{"formula": "TaPd3", "sg": "Pmmn", "xc": "r2SCAN+rVV10", "volume [Å^3/atom]": 15.1, "experiment": "TaPd3 (I4/mmm): volume = 15.01 Å³/atom (diffraction)"}
{"formula": "Cs4IrS4", "sg": "C2/m", "case": "uniaxially strained by +1.5% along [100]", "xc": "r2SCAN+D3(BJ)", "remark": "not the ground state", "volume [Å^3/atom]": 34.6}
{"formula": "CdZn4S2Se3", "sg": "R3m", "case": "-1.2% biaxial strain in the (0001) plane", "xc": "PBEsol", "volume [Å^3/atom]": 21.9}
{"formula": "Ba2HfZrSb4", "sg": "P2/m", "xc": "PET-MAD-S 1.6 (machine-learned potential)", "volume [Å^3/atom]": 32.4}
{"formula": "lanthanum yttrium oxide", "sg": "Imma", "case": "(100) biaxial strain, ε = -1%", "xc": "HSE06", "volume [Å^3/atom]": 15.2}
{"formula": "cubic Laves phase NbCr2", "case": "under an applied pressure of 1.5 GPa", "xc": "r²SCAN", "volume [Å^3/atom]": 13.6, "experiment": "NbCr2 (Fd-3m) at ambient pressure: volume = 14.13 Å³/atom (diffraction)"}
{"formula": "acetonitrile", "sg": "P21/c", "case": "under an applied pressure of 6 GPa", "xc": "r2SCAN+D3(BJ)-ATM", "volume [Å^3/atom]": 7.6, "experiment": "C2H3N (P21/c) at ambient pressure: volume = 11.06 Å³/atom (201 K, diffraction)"}
{"formula": "NaTlZn2P2", "sg": "P-3m1", "xc": "MS-B86bl", "volume [Å^3/atom]": 22.4}